Calculated properties

Calculations on Sr3AlSb3 (Cmce) with r²SCAN+rVV10 yield a lattice thermal conductivity κ<sub>a</sub> at 300 K from r2SCAN BTE calculations of 1.35 W m⁻¹ K⁻¹, a b-axis κ<sub>l</sub> at T = 300 K obtained by solving the BTE with the r²SCAN functional of 1.50 W m⁻¹ K⁻¹, a lattice thermal conductivity κ<sub>L</sub> in the c direction at 300 K from the phonon BTE with the r2SCAN functional of 1.75 W m⁻¹ K⁻¹, a phonon MFP at 50% of cumulative κ<sub>L</sub> at 300 K from the Boltzmann transport equation with r2SCAN of 31.4 nm, an average LTC at 300 K excluding isotope scattering, from r2SCAN Boltzmann transport calculations of 1.54 W m⁻¹ K⁻¹ and a four-phonon scattering fraction for heat-carrying modes at 300 K from the Boltzmann transport equation with r2SCAN of 7.0 %. As measured, it has a thermal conductivity of 1.1 W/(m K) (polycrystal, 297 K, less the electrons' part).
With r²SCAN, we obtain for Ag3In2GaSe6 (C2) a lattice thermal conductivity κ<sub>a</sub> at 300 K from r2SCAN BTE calculations of 0.66 W m⁻¹ K⁻¹, a b-axis κ<sub>l</sub> at T = 300 K obtained by solving the BTE with the r²SCAN functional of 0.57 W m⁻¹ K⁻¹, a lattice thermal conductivity κ<sub>L</sub> in the c direction at 300 K from the phonon BTE with the r2SCAN functional of 0.70 W m⁻¹ K⁻¹, a phonon MFP at 50% of cumulative κ<sub>L</sub> at 300 K from the Boltzmann transport equation with r2SCAN of 19.1 nm, an average LTC at 300 K excluding isotope scattering, from r2SCAN Boltzmann transport calculations of 0.65 W m⁻¹ K⁻¹ and a four-phonon scattering fraction for heat-carrying modes at 300 K from the Boltzmann transport equation with r2SCAN of 30.2 %.
With r²SCAN, we obtain for Sc<sub>4</sub>TeS<sub>5</sub> (C2/m) (remark: without scattering by electrons) a lattice thermal conductivity κ<sub>a</sub> at 300 K from r2SCAN BTE calculations of 3.64 W m⁻¹ K⁻¹, a b-axis κ<sub>l</sub> at T = 300 K obtained by solving the BTE with the r²SCAN functional of 6.81 W m⁻¹ K⁻¹, a lattice thermal conductivity κ<sub>L</sub> in the c direction at 300 K from the phonon BTE with the r2SCAN functional of 2.66 W m⁻¹ K⁻¹, an average LTC at 300 K excluding isotope scattering, from r2SCAN Boltzmann transport calculations of 4.29 W m⁻¹ K⁻¹ and a lattice thermal conductivity along the most conductive direction at 300 K (BTE, r2SCAN) of 6.81 W m⁻¹ K⁻¹.
With r²SCAN+rVV10, we obtain for Bi<sub>2</sub>TeS<sub>2</sub> (R-3m) a lattice thermal conductivity κ<sub>a</sub> at 300 K from r2SCAN BTE calculations of 2.38 W m⁻¹ K⁻¹, a b-axis κ<sub>l</sub> at T = 300 K obtained by solving the BTE with the r²SCAN functional of 2.38 W m⁻¹ K⁻¹, a lattice thermal conductivity κ<sub>L</sub> in the c direction at 300 K from the phonon BTE with the r2SCAN functional of 0.73 W m⁻¹ K⁻¹, a phonon MFP at 50% of cumulative κ<sub>L</sub> at 300 K from the Boltzmann transport equation with r2SCAN of 13.4 nm, an average LTC at 300 K excluding isotope scattering, from r2SCAN Boltzmann transport calculations of 1.84 W m⁻¹ K⁻¹ and a four-phonon scattering fraction for heat-carrying modes at 300 K from the Boltzmann transport equation with r2SCAN of 12.3 %.
With r²SCAN+rVV10, we obtain for chalcopyrite Ga<sub>2</sub>AsP a lattice thermal conductivity κ<sub>a</sub> at 300 K from r2SCAN BTE calculations of 41.89 W m⁻¹ K⁻¹, a b-axis κ<sub>l</sub> at T = 300 K obtained by solving the BTE with the r²SCAN functional of 41.89 W m⁻¹ K⁻¹, a lattice thermal conductivity κ<sub>L</sub> in the c direction at 300 K from the phonon BTE with the r2SCAN functional of 40.54 W m⁻¹ K⁻¹, a phonon MFP at 50% of cumulative κ<sub>L</sub> at 300 K from the Boltzmann transport equation with r2SCAN of 480.3 nm, an average LTC at 300 K excluding isotope scattering, from r2SCAN Boltzmann transport calculations of 42.48 W m⁻¹ K⁻¹ and a four-phonon scattering fraction for heat-carrying modes at 300 K from the Boltzmann transport equation with r2SCAN of 9.0 %. When GaP0.5As0.5 (alloy, F-43m) is measured, the thermal conductivity is 0.14 W/(cm K) (polycrystal, 273 K, Te-, Se- or Si-doped, n = 2-4e18 cm-3).
With r²SCAN+rVV10, we obtain for MgBeSn2Sb4 (I-4) a lattice thermal conductivity κ<sub>a</sub> at 300 K from r2SCAN BTE calculations of 11.30 W m⁻¹ K⁻¹, a b-axis κ<sub>l</sub> at T = 300 K obtained by solving the BTE with the r²SCAN functional of 11.30 W m⁻¹ K⁻¹, a lattice thermal conductivity κ<sub>L</sub> in the c direction at 300 K from the phonon BTE with the r2SCAN functional of 10.06 W m⁻¹ K⁻¹, a phonon MFP at 50% of cumulative κ<sub>L</sub> at 300 K from the Boltzmann transport equation with r2SCAN of 321.1 nm, an average LTC at 300 K excluding isotope scattering, from r2SCAN Boltzmann transport calculations of 11.08 W m⁻¹ K⁻¹ and a four-phonon scattering fraction for heat-carrying modes at 300 K from the Boltzmann transport equation with r2SCAN of 11.6 %.
Calculations on Rb<sub>4</sub>HfO<sub>4</sub> (P2<sub>1</sub>/c) with r²SCAN yield a lattice thermal conductivity κ<sub>a</sub> at 300 K from r2SCAN BTE calculations of 0.71 W m⁻¹ K⁻¹, a b-axis κ<sub>l</sub> at T = 300 K obtained by solving the BTE with the r²SCAN functional of 0.72 W m⁻¹ K⁻¹, a lattice thermal conductivity κ<sub>L</sub> in the c direction at 300 K from the phonon BTE with the r2SCAN functional of 0.83 W m⁻¹ K⁻¹, a phonon MFP at 50% of cumulative κ<sub>L</sub> at 300 K from the Boltzmann transport equation with r2SCAN of 9.9 nm, an average LTC at 300 K excluding isotope scattering, from r2SCAN Boltzmann transport calculations of 0.76 W m⁻¹ K⁻¹ and a four-phonon scattering fraction for heat-carrying modes at 300 K from the Boltzmann transport equation with r2SCAN of 13.6 %.
With r²SCAN+rVV10, we obtain for Te<sub>2</sub>SeO<sub>7</sub> (Pmn2<sub>1</sub>) a lattice thermal conductivity κ<sub>a</sub> at 300 K from r2SCAN BTE calculations of 1.32 W m⁻¹ K⁻¹, a lattice thermal conductivity κ<sub>L</sub> in the c direction at 300 K from the phonon BTE with the r2SCAN functional of 2.25 W m⁻¹ K⁻¹, a phonon MFP at 50% of cumulative κ<sub>L</sub> at 300 K from the Boltzmann transport equation with r2SCAN of 15.8 nm, an average LTC at 300 K excluding isotope scattering, from r2SCAN Boltzmann transport calculations of 1.64 W m⁻¹ K⁻¹, a four-phonon scattering fraction for heat-carrying modes at 300 K from the Boltzmann transport equation with r2SCAN of 15.1 % and a lattice thermal conductivity along the most conductive direction at 300 K (BTE, r2SCAN) of 2.25 W m⁻¹ K⁻¹.
With r²SCAN, we obtain for MgAl<sub>2</sub>GeN<sub>4</sub> (I-42m) a lattice thermal conductivity κ<sub>a</sub> at 300 K from r2SCAN BTE calculations of 93.66 W m⁻¹ K⁻¹, a b-axis κ<sub>l</sub> at T = 300 K obtained by solving the BTE with the r²SCAN functional of 93.66 W m⁻¹ K⁻¹, a lattice thermal conductivity κ<sub>L</sub> in the c direction at 300 K from the phonon BTE with the r2SCAN functional of 90.03 W m⁻¹ K⁻¹, a phonon MFP at 50% of cumulative κ<sub>L</sub> at 300 K from the Boltzmann transport equation with r2SCAN of 193.0 nm, an average LTC at 300 K excluding isotope scattering, from r2SCAN Boltzmann transport calculations of 104.75 W m⁻¹ K⁻¹ and a four-phonon scattering fraction for heat-carrying modes at 300 K from the Boltzmann transport equation with r2SCAN of 1.4 %.
With r²SCAN, we obtain for MgSnP<sub>2</sub> (I-42d) a lattice thermal conductivity κ<sub>a</sub> at 300 K from r2SCAN BTE calculations of 18.48 W m⁻¹ K⁻¹, a b-axis κ<sub>l</sub> at T = 300 K obtained by solving the BTE with the r²SCAN functional of 18.48 W m⁻¹ K⁻¹, a lattice thermal conductivity κ<sub>L</sub> in the c direction at 300 K from the phonon BTE with the r2SCAN functional of 21.53 W m⁻¹ K⁻¹, a phonon MFP at 50% of cumulative κ<sub>L</sub> at 300 K from the Boltzmann transport equation with r2SCAN of 256.3 nm, an average LTC at 300 K excluding isotope scattering, from r2SCAN Boltzmann transport calculations of 20.68 W m⁻¹ K⁻¹ and a four-phonon scattering fraction for heat-carrying modes at 300 K from the Boltzmann transport equation with r2SCAN of 7.6 %.
Calculations on Ga<sub>2</sub>AlTe<sub>3</sub> (C2/m) with r²SCAN+rVV10 yield a lattice thermal conductivity κ<sub>a</sub> at 300 K from r2SCAN BTE calculations of 1.98 W m⁻¹ K⁻¹, a b-axis κ<sub>l</sub> at T = 300 K obtained by solving the BTE with the r²SCAN functional of 10.42 W m⁻¹ K⁻¹, a lattice thermal conductivity κ<sub>L</sub> in the c direction at 300 K from the phonon BTE with the r2SCAN functional of 2.54 W m⁻¹ K⁻¹, a phonon MFP at 50% of cumulative κ<sub>L</sub> at 300 K from the Boltzmann transport equation with r2SCAN of 59.8 nm, a four-phonon scattering fraction for heat-carrying modes at 300 K from the Boltzmann transport equation with r2SCAN of 8.3 % and a lattice thermal conductivity along the most conductive direction at 300 K (BTE, r2SCAN) of 10.42 W m⁻¹ K⁻¹.
Calculations on Ca<sub>3</sub>SnSe<sub>4</sub> (P4/mmm) with r²SCAN yield a lattice thermal conductivity κ<sub>a</sub> at 300 K from r2SCAN BTE calculations of 3.78 W m⁻¹ K⁻¹, a b-axis κ<sub>l</sub> at T = 300 K obtained by solving the BTE with the r²SCAN functional of 3.78 W m⁻¹ K⁻¹, a lattice thermal conductivity κ<sub>L</sub> in the c direction at 300 K from the phonon BTE with the r2SCAN functional of 1.68 W m⁻¹ K⁻¹, a phonon MFP at 50% of cumulative κ<sub>L</sub> at 300 K from the Boltzmann transport equation with r2SCAN of 8.2 nm, an average LTC at 300 K excluding isotope scattering, from r2SCAN Boltzmann transport calculations of 3.18 W m⁻¹ K⁻¹ and a four-phonon scattering fraction for heat-carrying modes at 300 K from the Boltzmann transport equation with r2SCAN of 19.4 %.
With r²SCAN, we obtain for Y3ScS6 (Pnnm) a lattice thermal conductivity κ<sub>a</sub> at 300 K from r2SCAN BTE calculations of 1.31 W m⁻¹ K⁻¹, a b-axis κ<sub>l</sub> at T = 300 K obtained by solving the BTE with the r²SCAN functional of 1.56 W m⁻¹ K⁻¹, a lattice thermal conductivity κ<sub>L</sub> in the c direction at 300 K from the phonon BTE with the r2SCAN functional of 3.76 W m⁻¹ K⁻¹, a phonon MFP at 50% of cumulative κ<sub>L</sub> at 300 K from the Boltzmann transport equation with r2SCAN of 15.4 nm, an average LTC at 300 K excluding isotope scattering, from r2SCAN Boltzmann transport calculations of 2.22 W m⁻¹ K⁻¹ and a four-phonon scattering fraction for heat-carrying modes at 300 K from the Boltzmann transport equation with r2SCAN of 7.0 %.
Calculations on La6Ge3N2 (I4/mmm) with r²SCAN (remark: without scattering by electrons; metallic, and in good metals electrons carry most of the heat; the lattice part leaves out scattering by electrons, so may be too high) yield a lattice thermal conductivity κ<sub>a</sub> at 300 K from r2SCAN BTE calculations of 1.80 W m⁻¹ K⁻¹, a b-axis κ<sub>l</sub> at T = 300 K obtained by solving the BTE with the r²SCAN functional of 1.80 W m⁻¹ K⁻¹, a lattice thermal conductivity κ<sub>L</sub> in the c direction at 300 K from the phonon BTE with the r2SCAN functional of 1.16 W m⁻¹ K⁻¹, an average LTC at 300 K excluding isotope scattering, from r2SCAN Boltzmann transport calculations of 1.60 W m⁻¹ K⁻¹ and a lattice thermal conductivity along the most conductive direction at 300 K (BTE, r2SCAN) of 1.80 W m⁻¹ K⁻¹.
Calculations on Cd<sub>2</sub>Zn<sub>2</sub>Te<sub>3</sub>S (C2) with r²SCAN+rVV10 yield a lattice thermal conductivity κ<sub>a</sub> at 300 K from r2SCAN BTE calculations of 4.48 W m⁻¹ K⁻¹, a b-axis κ<sub>l</sub> at T = 300 K obtained by solving the BTE with the r²SCAN functional of 4.70 W m⁻¹ K⁻¹, a lattice thermal conductivity κ<sub>L</sub> in the c direction at 300 K from the phonon BTE with the r2SCAN functional of 4.83 W m⁻¹ K⁻¹, a phonon MFP at 50% of cumulative κ<sub>L</sub> at 300 K from the Boltzmann transport equation with r2SCAN of 111.5 nm, an average LTC at 300 K excluding isotope scattering, from r2SCAN Boltzmann transport calculations of 4.78 W m⁻¹ K⁻¹ and a four-phonon scattering fraction for heat-carrying modes at 300 K from the Boltzmann transport equation with r2SCAN of 20.0 %.
With r²SCAN, we obtain for Cr4GeSe8 (F-43m) (remark: without scattering by electrons or spins; metallic, and in good metals electrons carry most of the heat; the lattice part leaves out scattering by electrons, so may be too high) a lattice thermal conductivity κ<sub>a</sub> at 300 K from r2SCAN BTE calculations of 7.61 W m⁻¹ K⁻¹, a b-axis κ<sub>l</sub> at T = 300 K obtained by solving the BTE with the r²SCAN functional of 7.61 W m⁻¹ K⁻¹, a lattice thermal conductivity κ<sub>L</sub> in the c direction at 300 K from the phonon BTE with the r2SCAN functional of 7.61 W m⁻¹ K⁻¹, an average LTC at 300 K excluding isotope scattering, from r2SCAN Boltzmann transport calculations of 7.74 W m⁻¹ K⁻¹ and a lattice thermal conductivity along the most conductive direction at 300 K (BTE, r2SCAN) of 7.61 W m⁻¹ K⁻¹.
Calculations on ZrOTe (P4/nmm) with r²SCAN+rVV10 yield a lattice thermal conductivity κ<sub>a</sub> at 300 K from r2SCAN BTE calculations of 13.61 W m⁻¹ K⁻¹, a b-axis κ<sub>l</sub> at T = 300 K obtained by solving the BTE with the r²SCAN functional of 13.61 W m⁻¹ K⁻¹, a lattice thermal conductivity κ<sub>L</sub> in the c direction at 300 K from the phonon BTE with the r2SCAN functional of 2.09 W m⁻¹ K⁻¹, a phonon MFP at 50% of cumulative κ<sub>L</sub> at 300 K from the Boltzmann transport equation with r2SCAN of 57.1 nm, an average LTC at 300 K excluding isotope scattering, from r2SCAN Boltzmann transport calculations of 9.97 W m⁻¹ K⁻¹ and a four-phonon scattering fraction for heat-carrying modes at 300 K from the Boltzmann transport equation with r2SCAN of 3.8 %.
With r²SCAN+rVV10, we obtain for CsGaS<sub>2</sub>-mC16 a lattice thermal conductivity κ<sub>a</sub> at 300 K from r2SCAN BTE calculations of 1.20 W m⁻¹ K⁻¹, a b-axis κ<sub>l</sub> at T = 300 K obtained by solving the BTE with the r²SCAN functional of 0.67 W m⁻¹ K⁻¹, a lattice thermal conductivity κ<sub>L</sub> in the c direction at 300 K from the phonon BTE with the r2SCAN functional of 3.82 W m⁻¹ K⁻¹, a phonon MFP at 50% of cumulative κ<sub>L</sub> at 300 K from the Boltzmann transport equation with r2SCAN of 10.0 nm, an average LTC at 300 K excluding isotope scattering, from r2SCAN Boltzmann transport calculations of 1.77 W m⁻¹ K⁻¹ and a four-phonon scattering fraction for heat-carrying modes at 300 K from the Boltzmann transport equation with r2SCAN of 17.1 %.
Calculations on EuGd<sub>2</sub>Te<sub>4</sub> (P2/m) with r²SCAN (remark: without scattering by electrons or spins) yield a lattice thermal conductivity κ<sub>a</sub> at 300 K from r2SCAN BTE calculations of 3.23 W m⁻¹ K⁻¹, a b-axis κ<sub>l</sub> at T = 300 K obtained by solving the BTE with the r²SCAN functional of 3.95 W m⁻¹ K⁻¹, a lattice thermal conductivity κ<sub>L</sub> in the c direction at 300 K from the phonon BTE with the r2SCAN functional of 2.66 W m⁻¹ K⁻¹, an average LTC at 300 K excluding isotope scattering, from r2SCAN Boltzmann transport calculations of 3.23 W m⁻¹ K⁻¹ and a lattice thermal conductivity along the most conductive direction at 300 K (BTE, r2SCAN) of 3.95 W m⁻¹ K⁻¹.
Calculations on MgCd<sub>2</sub>S<sub>3</sub> (Cmc2<sub>1</sub>) with r²SCAN+rVV10 yield a lattice thermal conductivity κ<sub>a</sub> at 300 K from r2SCAN BTE calculations of 5.42 W m⁻¹ K⁻¹, a b-axis κ<sub>l</sub> at T = 300 K obtained by solving the BTE with the r²SCAN functional of 6.03 W m⁻¹ K⁻¹, a lattice thermal conductivity κ<sub>L</sub> in the c direction at 300 K from the phonon BTE with the r2SCAN functional of 6.94 W m⁻¹ K⁻¹, a phonon MFP at 50% of cumulative κ<sub>L</sub> at 300 K from the Boltzmann transport equation with r2SCAN of 146.2 nm, an average LTC at 300 K excluding isotope scattering, from r2SCAN Boltzmann transport calculations of 6.27 W m⁻¹ K⁻¹ and a four-phonon scattering fraction for heat-carrying modes at 300 K from the Boltzmann transport equation with r2SCAN of 19.6 %.
With r²SCAN, we obtain for CaThNb2O8 (C2) a lattice thermal conductivity κ<sub>a</sub> at 300 K from r2SCAN BTE calculations of 2.86 W m⁻¹ K⁻¹, a b-axis κ<sub>l</sub> at T = 300 K obtained by solving the BTE with the r²SCAN functional of 2.31 W m⁻¹ K⁻¹, a lattice thermal conductivity κ<sub>L</sub> in the c direction at 300 K from the phonon BTE with the r2SCAN functional of 3.34 W m⁻¹ K⁻¹, a phonon MFP at 50% of cumulative κ<sub>L</sub> at 300 K from the Boltzmann transport equation with r2SCAN of 16.9 nm, an average LTC at 300 K excluding isotope scattering, from r2SCAN Boltzmann transport calculations of 2.88 W m⁻¹ K⁻¹ and a four-phonon scattering fraction for heat-carrying modes at 300 K from the Boltzmann transport equation with r2SCAN of 9.6 %.
With r²SCAN, we obtain for La<sub>2</sub>AgP<sub>2</sub>O (C2/m) a lattice thermal conductivity κ<sub>a</sub> at 300 K from r2SCAN BTE calculations of 1.74 W m⁻¹ K⁻¹, a b-axis κ<sub>l</sub> at T = 300 K obtained by solving the BTE with the r²SCAN functional of 4.54 W m⁻¹ K⁻¹, a lattice thermal conductivity κ<sub>L</sub> in the c direction at 300 K from the phonon BTE with the r2SCAN functional of 2.28 W m⁻¹ K⁻¹, a phonon MFP at 50% of cumulative κ<sub>L</sub> at 300 K from the Boltzmann transport equation with r2SCAN of 35.2 nm, an average LTC at 300 K excluding isotope scattering, from r2SCAN Boltzmann transport calculations of 2.85 W m⁻¹ K⁻¹ and a four-phonon scattering fraction for heat-carrying modes at 300 K from the Boltzmann transport equation with r2SCAN of 7.7 %.
Calculations on Mg<sub>2</sub>Cd<sub>2</sub>TeSe<sub>3</sub> (C2) with r²SCAN+rVV10 yield a lattice thermal conductivity κ<sub>a</sub> at 300 K from r2SCAN BTE calculations of 4.44 W m⁻¹ K⁻¹, a b-axis κ<sub>l</sub> at T = 300 K obtained by solving the BTE with the r²SCAN functional of 4.20 W m⁻¹ K⁻¹, a lattice thermal conductivity κ<sub>L</sub> in the c direction at 300 K from the phonon BTE with the r2SCAN functional of 4.42 W m⁻¹ K⁻¹, a phonon MFP at 50% of cumulative κ<sub>L</sub> at 300 K from the Boltzmann transport equation with r2SCAN of 125.7 nm, an average LTC at 300 K excluding isotope scattering, from r2SCAN Boltzmann transport calculations of 4.47 W m⁻¹ K⁻¹ and a four-phonon scattering fraction for heat-carrying modes at 300 K from the Boltzmann transport equation with r2SCAN of 17.9 %.
With r²SCAN, we obtain for Ta<sub>3</sub>O<sub>2</sub> (Aem2) (remark: without scattering by electrons; metallic, and in good metals electrons carry most of the heat; the lattice part leaves out scattering by electrons, so may be too high) a lattice thermal conductivity κ<sub>a</sub> at 300 K from r2SCAN BTE calculations of 9.23 W m⁻¹ K⁻¹, a b-axis κ<sub>l</sub> at T = 300 K obtained by solving the BTE with the r²SCAN functional of 7.83 W m⁻¹ K⁻¹, a lattice thermal conductivity κ<sub>L</sub> in the c direction at 300 K from the phonon BTE with the r2SCAN functional of 13.66 W m⁻¹ K⁻¹, an average LTC at 300 K excluding isotope scattering, from r2SCAN Boltzmann transport calculations of 10.24 W m⁻¹ K⁻¹ and a lattice thermal conductivity along the most conductive direction at 300 K (BTE, r2SCAN) of 13.66 W m⁻¹ K⁻¹.
With r²SCAN, we obtain for In<sub>6</sub>WO<sub>12</sub> (R-3) a lattice thermal conductivity κ<sub>a</sub> at 300 K from r2SCAN BTE calculations of 3.23 W m⁻¹ K⁻¹, a b-axis κ<sub>l</sub> at T = 300 K obtained by solving the BTE with the r²SCAN functional of 3.23 W m⁻¹ K⁻¹, a lattice thermal conductivity κ<sub>L</sub> in the c direction at 300 K from the phonon BTE with the r2SCAN functional of 4.07 W m⁻¹ K⁻¹, a phonon MFP at 50% of cumulative κ<sub>L</sub> at 300 K from the Boltzmann transport equation with r2SCAN of 37.0 nm, an average LTC at 300 K excluding isotope scattering, from r2SCAN Boltzmann transport calculations of 3.51 W m⁻¹ K⁻¹ and a four-phonon scattering fraction for heat-carrying modes at 300 K from the Boltzmann transport equation with r2SCAN of 6.9 %.
With r²SCAN, we obtain for Mg2C3 (Pnnm) a lattice thermal conductivity κ<sub>a</sub> at 300 K from r2SCAN BTE calculations of 33.24 W m⁻¹ K⁻¹, a b-axis κ<sub>l</sub> at T = 300 K obtained by solving the BTE with the r²SCAN functional of 23.76 W m⁻¹ K⁻¹, a lattice thermal conductivity κ<sub>L</sub> in the c direction at 300 K from the phonon BTE with the r2SCAN functional of 30.53 W m⁻¹ K⁻¹, a phonon MFP at 50% of cumulative κ<sub>L</sub> at 300 K from the Boltzmann transport equation with r2SCAN of 67.0 nm, an average LTC at 300 K excluding isotope scattering, from r2SCAN Boltzmann transport calculations of 30.69 W m⁻¹ K⁻¹ and a four-phonon scattering fraction for heat-carrying modes at 300 K from the Boltzmann transport equation with r2SCAN of 6.2 %.
Calculations on AgFeV<sub>2</sub>O<sub>7</sub> (P-1) with r²SCAN (remark: without scattering by spins) yield a lattice thermal conductivity κ<sub>a</sub> at 300 K from r2SCAN BTE calculations of 1.71 W m⁻¹ K⁻¹, a b-axis κ<sub>l</sub> at T = 300 K obtained by solving the BTE with the r²SCAN functional of 1.64 W m⁻¹ K⁻¹, a lattice thermal conductivity κ<sub>L</sub> in the c direction at 300 K from the phonon BTE with the r2SCAN functional of 1.63 W m⁻¹ K⁻¹, an average LTC at 300 K excluding isotope scattering, from r2SCAN Boltzmann transport calculations of 1.68 W m⁻¹ K⁻¹ and a lattice thermal conductivity along the most conductive direction at 300 K (BTE, r2SCAN) of 1.75 W m⁻¹ K⁻¹.
With r²SCAN+rVV10, we obtain for OsSbTe (P21/c) a lattice thermal conductivity κ<sub>a</sub> at 300 K from r2SCAN BTE calculations of 21.75 W m⁻¹ K⁻¹, a b-axis κ<sub>l</sub> at T = 300 K obtained by solving the BTE with the r²SCAN functional of 22.23 W m⁻¹ K⁻¹, a lattice thermal conductivity κ<sub>L</sub> in the c direction at 300 K from the phonon BTE with the r2SCAN functional of 23.56 W m⁻¹ K⁻¹, a phonon MFP at 50% of cumulative κ<sub>L</sub> at 300 K from the Boltzmann transport equation with r2SCAN of 98.0 nm, an average LTC at 300 K excluding isotope scattering, from r2SCAN Boltzmann transport calculations of 23.48 W m⁻¹ K⁻¹ and a four-phonon scattering fraction for heat-carrying modes at 300 K from the Boltzmann transport equation with r2SCAN of 3.4 %.
With r²SCAN+rVV10, we obtain for Cu<sub>2</sub>SiSe<sub>3</sub> (Cc) a lattice thermal conductivity κ<sub>a</sub> at 300 K from r2SCAN BTE calculations of 3.89 W m⁻¹ K⁻¹, a b-axis κ<sub>l</sub> at T = 300 K obtained by solving the BTE with the r²SCAN functional of 3.92 W m⁻¹ K⁻¹, a lattice thermal conductivity κ<sub>L</sub> in the c direction at 300 K from the phonon BTE with the r2SCAN functional of 4.09 W m⁻¹ K⁻¹, a phonon MFP at 50% of cumulative κ<sub>L</sub> at 300 K from the Boltzmann transport equation with r2SCAN of 147.0 nm, an average LTC at 300 K excluding isotope scattering, from r2SCAN Boltzmann transport calculations of 3.97 W m⁻¹ K⁻¹ and a four-phonon scattering fraction for heat-carrying modes at 300 K from the Boltzmann transport equation with r2SCAN of 15.7 %.
With r²SCAN, we obtain for La<sub>3</sub>AlTe<sub>6</sub> (Cmc2<sub>1</sub>) a lattice thermal conductivity κ<sub>a</sub> at 300 K from r2SCAN BTE calculations of 1.49 W m⁻¹ K⁻¹, a b-axis κ<sub>l</sub> at T = 300 K obtained by solving the BTE with the r²SCAN functional of 1.20 W m⁻¹ K⁻¹, a lattice thermal conductivity κ<sub>L</sub> in the c direction at 300 K from the phonon BTE with the r2SCAN functional of 1.50 W m⁻¹ K⁻¹, a phonon MFP at 50% of cumulative κ<sub>L</sub> at 300 K from the Boltzmann transport equation with r2SCAN of 47.6 nm, an average LTC at 300 K excluding isotope scattering, from r2SCAN Boltzmann transport calculations of 1.41 W m⁻¹ K⁻¹ and a four-phonon scattering fraction for heat-carrying modes at 300 K from the Boltzmann transport equation with r2SCAN of 6.0 %.
Calculations on SrMnSbF (P4/nmm) with r²SCAN (remark: without scattering by spins) yield a lattice thermal conductivity κ<sub>a</sub> at 300 K from r2SCAN BTE calculations of 4.31 W m⁻¹ K⁻¹, a b-axis κ<sub>l</sub> at T = 300 K obtained by solving the BTE with the r²SCAN functional of 4.31 W m⁻¹ K⁻¹, a lattice thermal conductivity κ<sub>L</sub> in the c direction at 300 K from the phonon BTE with the r2SCAN functional of 2.92 W m⁻¹ K⁻¹, an average LTC at 300 K excluding isotope scattering, from r2SCAN Boltzmann transport calculations of 3.86 W m⁻¹ K⁻¹ and a lattice thermal conductivity along the most conductive direction at 300 K (BTE, r2SCAN) of 4.31 W m⁻¹ K⁻¹.
Calculations on ScAlCO (P6<sub>3</sub>mc) with r²SCAN yield a lattice thermal conductivity κ<sub>a</sub> at 300 K from r2SCAN BTE calculations of 27.72 W m⁻¹ K⁻¹, a b-axis κ<sub>l</sub> at T = 300 K obtained by solving the BTE with the r²SCAN functional of 27.72 W m⁻¹ K⁻¹, a lattice thermal conductivity κ<sub>L</sub> in the c direction at 300 K from the phonon BTE with the r2SCAN functional of 23.79 W m⁻¹ K⁻¹, a phonon MFP at 50% of cumulative κ<sub>L</sub> at 300 K from the Boltzmann transport equation with r2SCAN of 55.0 nm, an average LTC at 300 K excluding isotope scattering, from r2SCAN Boltzmann transport calculations of 26.43 W m⁻¹ K⁻¹ and a four-phonon scattering fraction for heat-carrying modes at 300 K from the Boltzmann transport equation with r2SCAN of 3.4 %.